formula	space group	system	method	remark	result	observed
tetragonal V3B2	#127	F atom occupying a B lattice site, site fraction 1/12	r²SCAN	-	density of states within about 0.4 eV of the Fermi energy 0.386 states/eV per atom	-
trigonal Au2Zn3	#164	-	r2SCAN+rVV10	-	density of states within about 0.4 eV of the Fermi energy 0.318 states/eV per atom	-
monoclinic ScAu8Ga2	#12	-	GGA-PBEsol	-	K_0 131 GPa	-
URuB4	Cmmm	(010) surface, 14.0 Å film	GGA-PBEsol	-	density of states within about 0.2 eV of the Fermi energy 1.012 states/eV per atom	-
tetragonal indium monotelluride	-	I atom occupying a Te lattice site, site fraction 1/16	HSE	doubtful	computed ε(lowest unoccupied) − ε(highest occupied) 0.000 eV; computed maximum gap around the Fermi energy 0.201 eV	undoped InTe (I4/mcm): band gap 0.22 eV (polycrystal, optical absorption)
orthorhombic TiV5Pd3	#42	-	HSE	doubtful: it includes the strain energy of another functional's geometry	formation energy -0.1 eV per atom	-
tetragonal CaRuBN	#129	-	r²SCAN	-	lattice constant a 3.586 Å; unit cell dimension c 8.034 Å	-
NbMoSi	Pnma	neutral Mo vacancy, 24-atom cell	r²SCAN	-	density of states within about 0.4 eV of the Fermi energy 0.539 states/eV per atom	-